When MgPbSn2Te4 (P2/m) is calculated with DFT-r2SCAN, the volume per atom is 32 Å³/atom.

We ran DFT-PBEsol on the Co-Ga-Sn compound CoGaSn (F4̄3m) and found that its volume per atom is 17 Å³/atom.

We ran optB88-vdW on silica (SiO₂) (P2₁/c) and found that its volume per atom is 13 Å³/atom. Experimentally, SiO2 (P3221) has a volume of 12.57 Å³/atom (diffraction).

We ran WC on ZrTiHf₂O₈ (zirconium titanium hafnium oxide) (Immm) and found that its volume per atom is 12 Å³/atom.

We ran DFT-r2SCAN on In₅Ga₂As₃P₄ (R3m) and found that its volume per atom is 25 Å³/atom.

When Ni6InSb (P-6m2) is calculated with vdW-DF2, the volume per atom is 14 Å³/atom.

When ordered Si₀.₅Ge₀.₅ (P3̄m1) is calculated with PET-OMat-S (machine-learned potential), the volume per atom is 22 Å³/atom.

We ran GFN1-xTB (tight binding) on Al₂B₆N₅P₃ (P3m1) (-1.5% equibiaxial strain in (0001)) and found that its volume per atom is 9 Å³/atom.

When Sc2TiMgN (P4/mmm) is calculated with DFT-r2SCAN, the volume per atom is 17 Å³/atom.

We ran DFT-r2SCAN on Hf₂NbIrO₈ (hafnium niobium iridium oxide) (Cmm2) and found that its volume per atom is 12 Å³/atom.

We ran DFT-r2SCAN on CdZn₂S₃ (cadmium zinc sulfide) (I4̄m2) (+1.5% equibiaxial strain in (001)) and found that its volume per atom is 22 Å³/atom.

We ran r2SCAN+rVV10 on the Nb-Cu compound Nb₅Cu (Cmmm) and found that its volume per atom is 17 Å³/atom.

We ran DFT-r2SCAN on CaTaN₂ (calcium tantalum nitride) (R3̄m) and found that its volume per atom is 12 Å³/atom.

When Au₂ZnGeS₄ (I4̄2m) is calculated with PET-MAD-S 1.6 (machine-learned potential), the volume per atom is 21 Å³/atom.

When InSb2Te (P-1) is calculated with DFT-PBEsol, the volume per atom is 29 Å³/atom.

When FeMn₃B₂ (iron manganese boride) (Fmm2) is calculated with HSE12s, the volume per atom is 8 Å³/atom.

When the Ca-Ag-Zn compound Ca₂AgZn₂ (Immm) is calculated with DFT-r2SCAN, the volume per atom is 23 Å³/atom.

We ran r2SCAN+D3(BJ) on WSTe (R3m) and found that its volume per atom is 21 Å³/atom.

We ran PET-OMat-S (machine-learned potential) on Ag₄Pb₂S₂Te₃Se (P1) and found that its volume per atom is 31 Å³/atom.

We ran DFT-PBEsol on HfNiCuSi₂ (hafnium nickel copper silicide) (I4̄m2) and found that its volume per atom is 14 Å³/atom.

When Ni6SiSb (P4/mmm) is calculated with DFT-HSE06, the volume per atom is 11 Å³/atom.

When Au₄Si (gold silicide) (I4̄2m) is calculated with WC, the volume per atom is 18 Å³/atom.

When Cu₂Ga₂TeS₃ (C2) is calculated with HSE12s, the volume per atom is 21 Å³/atom.

We ran DFT-HSE06 on SiRu₂O₆ (P3̄1m) (remark: doubtful) and found that its volume per atom is 9 Å³/atom.